{"formula": "filled skutterudite LaP12Ru4", "xc": "SCAN", "net magnetic moment μ [μ_B/atom]": 0.0}
{"formula": "IrSn2", "sg": "Fm-3m", "xc": "PBEsol", "lattice parameter a [Å]": 6.346, "experiment": "a = 6.34 Å (fluorite, 298 K)"}
{"formula": "L12 Mn3Ir", "sg": "Pm-3m", "xc": "BEEF-vdW", "Mn spin moment [μ_B]": 2.96, "experiment": "ordered moment = 2.6 μB (L12 (AuCu3 type), for Mn)"}
{"formula": "delta-yttrium dihydride", "sg": "Fm-3m", "xc": "r2SCAN", "lattice parameter a [Å]": 5.200, "experiment": "a = 5.205 Å (CaF2 type)"}
{"formula": "B2 IrY", "xc": "r2SCAN+rVV10", "crystal cohesive energy [eV atom⁻¹]": 6.81}
{"formula": "CsCl-type RhY", "xc": "revPBE+D3", "net magnetic moment μ [μ_B/atom]": 0.0}
{"formula": "rock-salt EuTe", "sg": "Fm-3m", "xc": "r2SCAN+rVV10", "effective isotropic shear modulus μ [GPa]": 26.6, "polycrystalline Young's modulus E [GPa]": 64.6, "polycrystalline Poisson's ratio ν": 0.215, "elastic stiffness coefficient c11 [GPa]": 104, "elastic stiffness coefficient c12 [GPa]": 4.9, "elastic stiffness coefficient c13 [GPa]": 4.9, "experiment": "C11 = 93.6 GPa (77.6 K), C12 = 6.7 GPa (single crystal, 77.6 K, ultrasonic velocities)"}
{"formula": "potassium trimolybdate (K2Mo3O10)", "sg": "C2/c", "xc": "r2SCAN+D3", "heat of formation [eV atom⁻¹]": -2.2}
{"formula": "hexagonal GePd2", "sg": "P-62m", "xc": "MS2", "cell volume per atom [Å3/atom]": 15}
{"formula": "lanthanum dititanate (La2Ti2O7)", "sg": "P21", "case": "structure relaxed at the r²SCAN level", "xc": "r2SCAN with independent particles and HSE06's gap, where absorption reaches 1 per μm", "calculated optical energy gap [eV]": 4.58, "experiment": "band gap = 3.8 eV (monoclinic perovskite)"}
{"formula": "barium hexaboride (BaB6)", "sg": "Pm-3m", "xc": "PBEsol", "K0 [GPa]": 151}
{"formula": "rock-salt rubidium iodide", "sg": "Fm-3m", "xc": "vdW-DF-cx", "remark": "without LO-TO splitting", "highest phonon wavenumber at q = 0 (without LO–TO splitting) [cm⁻¹]": 76, "experiment": "RbI (Fm-3m): highest zone-centre phonon = 76 cm⁻¹ (film, far-infrared transmission)"}
{"formula": "dinickel phosphide (Ni2P)", "sg": "P-62m", "case": "structure relaxed at the r²SCAN level", "xc": "RPA", "heat of formation [eV atom⁻¹]": -0.4, "experiment": "formation enthalpy = -44 kcal/mol (298 K)"}
{"formula": "wurtzite beryllium oxide", "sg": "P63mc", "xc": "vdW-DF2", "vL [km s⁻¹]": 12.0, "transverse speed of sound [km s⁻¹]": 7.44, "Debye temperature [K]": 1263, "experiment": "longitudinal speed of sound = 11.5 km/s (ceramic, Thermalox grade, sample density 2.84 g/cm3), transverse speed of sound = 7.279 km/s (wurtzite, 298 K, Hill average of single-crystal elastic constants, ultrasonic pulse), Debye temperature = 1173 K (approximate)"}
{"formula": "indium phosphide (InP)", "case": "lattice parameters and atomic positions from r2SCAN+rVV10", "xc": "r2SCAN0", "calculated minimum vertical gap between the valence and conduction bands [eV]": 2.27, "experiment": "band gap = 1.42 eV (Varshni fit to 0 K)"}
{"formula": "spinel CuRh2S4", "sg": "Fd-3m", "xc": "B3LYP", "Debye temperature [K]": 224}